Compound & Symmetry & Case & expt. & Method & Remark & Result \\
\hline
rhombohedral AlGaNP & R3m & Zn incorporated on the Al sublattice, 1 in 7 & - & RPBE & doubtful: it includes the strain energy of another functional's geometry & substitution energy E_sub 1.62 eV \\
rhombohedral PbSSeSn & R3m & (11-20) surface, 8.4 Å film & - & rev-vdW-DF2 & - & CBM depth below vacuum 3.77 eV \\
hexagonal CuPPd & P-62m & - & - & r²SCAN & - & lattice constant a 6.091 Å; lattice parameter c 3.795 Å \\
γ-CuBr & F-43m & (110) surface, 10.1 Å film & bulk CuBr (F-43m): optical gap = 2.97 eV (the lowest exciton, extrapolated to 0 K) & PBEsol+D3(BJ) & - & calculated band gap 1.01 eV \\
orthorhombic O2Zr & Pbcn & neutral Zr self-interstitial, 24-atom cell & - & PBE & - & net μ_spin per cell 2 μ_B \\
triclinic BiSbTe4Tl2 & P-1 & Cd incorporated on the Tl sublattice, 1 in 8 & - & PBE+rVV10L & doubtful: it includes the strain energy of another functional's geometry & substitution energy E_sub 0.65 eV \\
trigonal AlGaN2 & P3m1 & Sn incorporated on the Al sublattice (site 2 of 2), 1 in 8 & - & RPBE+D3 & - & calculated maximum bandgap in the neighbourhood of the Fermi energy 2.230 eV; calculated occupied-unoccupied gap 0.000 eV \\
trigonal N3NbZr2 & P-3m1 & - & - & PBEsol & - & DOS near EF (about ±0.2 eV) 0.377 states/eV per atom \\
orthorhombic GeMgO4Zn & Imma & - & - & HSE06 & - & calculated band gap 3.69 eV \\
cubic perovskite F3RbZn & Pm-3m & Cd incorporated on the Zn sublattice, 1 in 8 & - & HSE06@PBE & - & calculated maximum bandgap in the neighbourhood of the Fermi energy 5.985 eV; calculated occupied-unoccupied gap 5.985 eV \\
hexagonal GaS & P6_3mc & P incorporated on the S sublattice (site 1 of 4), 1 in 24 & undoped GaS (β): band gap = 2.5 eV (indirect) & HSE03 & - & calculated maximum bandgap in the neighbourhood of the Fermi energy 1.266 eV; calculated occupied-unoccupied gap 0.000 eV; highest spin magnetic moment among all atomic sites 0.225 μ_B \\
LaIr2As2 & P4/nmm & (100) surface, 6.5 Å film & - & PBE & - & calculated band gap 0.00 eV \\
Mg3ZnSe4 & Pm-3m & - & - & PBE & - & B0 63 GPa \\
ZnGeBr6 & R3 & sheet, 5 layers & - & PBE+D3(BJ) & - & cleavage energy 0.21 J m-2 \\
orthorhombic NiSi & Pnma & (100) surface, 7.6 Å film & - & PBE & - & DOS near EF (about ±0.2 eV) 0.568 states/eV per atom \\
RuAl2 & I4/mmm & (100) surface, 12.5 Å film & - & PET-OMAD-S (machine-learned potential) & - & specific surface energy 2.52 J m-2 \\
monoclinic Hg4Mg5S4Te6Zn & Pm & - & - & WC & doubtful: it includes the strain energy of another functional's geometry & E_mix (ref. Hg2Zn3S2Te3 and Hg2Mg3S2Te3, both Cm) -5.606 meV per atom \\
cubic C4GeN8Si & P-43m & - & - & PBE & - & highest Γ-point phonon frequency of the simulation cell 2435 cm⁻¹ \\
rhombohedral GeSi & R3m & Mn incorporated on the Si sublattice (next to 1 Ge and 3 Si), under +2.4% of biaxial strain in the (0001) plane ({111} on the underlying cubic axes), 12.5% Mn & - & PBEsol & - & net μ_spin per cell 2.937 μ_B; highest spin magnetic moment among all atomic sites 2.938 μ_B \\
TaNbC2 & R-3m & (11-20) surface, 7.9 Å film & - & r²SCAN & - & average nearest-neighbor distance 2.143 Å; extent of the slab's atomic coordinates along the surface normal 6.381 Å; minimum interatomic distance 2.084 Å \\
trigonal Ga2In2SSe3 & P3m1 & Hg incorporated on the Ga sublattice (next to 1 Ga and 3 Se), 1 in 8 & - & PBE+D3(BJ) & doubtful: the moment doesn't fit the electron count, so bands are partly filled on this k-mesh & net μ_spin per cell 0.556 μ_B; highest spin magnetic moment among all atomic sites 0.038 μ_B \\
triclinic Ge2Si3 & P-1 & Sb incorporated on the Ge sublattice (next to 2 Ge and 2 Si), 1 in 16 & - & r²SCAN & - & lattice constant a 3.910 Å; b lattice parameter 5.553 Å; lattice parameter c 10.37 Å; average nearest-neighbor distance at the 4-coordinate dopant site 2.608 Å; volume change per atom 0.928 % \\
rhombohedral FeMnO6Ti2 & R3 & - & - & PBEsol & not the ground state & DOS near EF (about ±0.4 eV) 0.456 states/eV per atom; DOS spin polarization near EF -57.57 %; highest spin magnetic moment among all atomic sites 3.799 μ_B \\
InAl2P3 & Cmc21 & (100) surface, 17.9 Å film & - & r²SCAN & - & ionization potential 5.89 eV \\